Simulation summary

1. cubic VFeSb [F-43m]: DFT-LDA theoretical direct band gap 0.940 eV
2. zinc-blende Si<sub>0.5</sub>Ge<sub>0.5</sub> [F-43m], (1 1 0) surface, H-capped slab of thickness 15.9 Å: GLLB-SC theoretical direct band gap 1.468 eV
3. rhombohedral InBP<sub>2</sub> [R3m]: r²SCAN+rVV10 theoretical direct band gap 0.465 eV
4. monoclinic ordered W<sub>0.8</sub>Mo<sub>0.2</sub>S<sub>2</sub> [Cm], atomically thin sheet, 1 layer thick: PBE+D3(BJ) theoretical direct band gap 1.851 eV
5. β-GaSe [P63/mmc], sheet, 3 layers: LDA (VWN) theoretical direct band gap 1.137 eV; vs experiment: bulk GaSe (P63/mmc): smallest direct gap = 1.97 eV (powder, diffuse reflectance)
6. rhombohedral Ba<sub>2</sub>PCl [R-3m], (11-20) surface, 4.6 Å slab: HSE06@PBE theoretical direct band gap 1.875 eV
7. tetragonal ordered Ge<sub>0.5</sub>Si<sub>0.5</sub>O<sub>2</sub> [I4<sub>1</sub>md], (1 1 0) surface, 4.3 Å slab: DFT (PBE) theoretical direct band gap 3.194 eV
8. cubic RbF [Fm-3m], (0 0 1) surface, 16.4 Å slab: HSE06@PBE theoretical direct band gap 6.930 eV; vs experiment: bulk RbF (Fm-3m): band gap = 10.3 eV
9. β-Sn3N4 [P63/m], (0001) surface, 3.4 Å film: DFT (PBEsol) theoretical direct band gap 1.392 eV; vs experiment: bulk Sn3N4 (γ, spinel, Fd-3m): band gap = 1.55 eV
10. ZrGeO4 [I41/a], (001) surface, 10.5 Å film: HSE06@PBE theoretical direct band gap 5.946 eV
11. zinc-blende InP [F-43m], (1 1 0) surface, 10.5 Å slab: HSE06@PBE theoretical direct band gap 1.656 eV; vs experiment: bulk InP (F-43m): band gap = 1.34 eV (298 K)
12. trigonal ordered GaSe<sub>0.5</sub>S<sub>0.5</sub> [P3m1]: PBE+D3(BJ) theoretical direct band gap 1.123 eV